Crystal; Symmetry; experiment; Theory; Bulk modulus K [GPa]
chalcopyrite CuAlS2; I-42d; bulk modulus = 94 GPa (chalcopyrite); HSEsol; 89
rock-salt EuTe; -; bulk modulus = 40 GPa (high-pressure compression); DFT-HSE06; 34
cubic Hf3N4; I-43d; bulk modulus = 227 GPa (powder, compression measurements); revPBE+D3; 242
bcc Nb; -; bulk modulus = 170 GPa; AM05; 182
zinc-blende ZnS; F-43m; bulk modulus = 76 GPa (zincblende); HSE06+D3; 82
coulsonite (FeV2O4); -; -; optB86b-vdW; 191
phenacite (Be2SiO4); -; bulk modulus = 212.8 GPa (isotropic average of measured elastic constants); HSE06+D3; 197
spinel ZnGa2O4; Fd-3m; bulk modulus = 233 GPa (spinel); r2SCAN+D4; 202
MgIn2S4; Imma; -; DFT-r2SCAN; 72
chalcopyrite AgGaS2; -; bulk modulus = 67 GPa (chalcopyrite); HSEsol; 74
BaZnF4; Cmc21; -; optB88-vdW; 59
fcc Al; -; bulk modulus = 72.2 GPa (300 K); optB86b-vdW; 78
rock-salt YbTe; -; bulk modulus = 46 GPa (powder, high-pressure X-ray diffraction); revTPSS; 44
BaMgF4; Cmc21; bulk modulus = 60.65 GPa (orthorhombic, 293 K, adiabatic, Hill average of single-crystal constants, ultrasonic pulse); PBE+D3; 59
chalcopyrite CdGeAs2; -; bulk modulus = 69.9 GPa (from the measured elastic constants of Hailing et al. 1982); DFT-r2SCAN; 61
Ta4AlC3; P63/mmc; bulk modulus = 261 GPa (powder, anvil cell compression); r2SCANh; 258
hcp Ho; -; bulk modulus = 39.7 GPa (measurement temperature between 1 and 300 K); DFT-PBEsol; 44
TlCl; Pm-3m; bulk modulus = 23.8 GPa; SCAN; 29
γ-CuI; F-43m; bulk modulus = 35.5 GPa; r2SCAN+rVV10, Reuss's bound at 300 K; 45
rock-salt YbSe; -; bulk modulus = 61 GPa (298 K); DFT (LDA); 66
wurtzite GaN; P63mc; bulk modulus = 188 GPa (hexagonal); optB86b-vdW; 180
zinc-blende AlSb; -; bulk modulus = 58.2 GPa; PBE+D3; 54
sinoite (Si2ON2); -; -; rVV10; 119
orthorhombic CuFe2S3; -; bulk modulus = 55 GPa (orthorhombic cubanite, single crystal, 300 K, single-crystal XRD compression); r2SCAN0; 68
B2 TiFe; -; -; vdW-DF-cx; 209
cubic Co3O4; -; bulk modulus = 190.5 GPa (polycrystal, 295 K, resonant ultrasound spectroscopy); DFT-HSE06; 233
wurtzite CdS; -; bulk modulus = 62.6 GPa (wurtzite); DFT-r2SCAN; 60
half-Heusler HfNiSn; F-43m; -; BLYP; 112
khatyrkite (CuAl2); -; bulk modulus = 117 GPa (powder, equation of state fit); r2SCANh; 115
B2 FeAl; -; bulk modulus = 150 GPa (B2); r2SCAN+D3; 108
fcc Cu; -; bulk modulus = 133 GPa (typical textbook value); revPBE; 129
Cs2KMnF6; Fm-3m; -; MS2; 37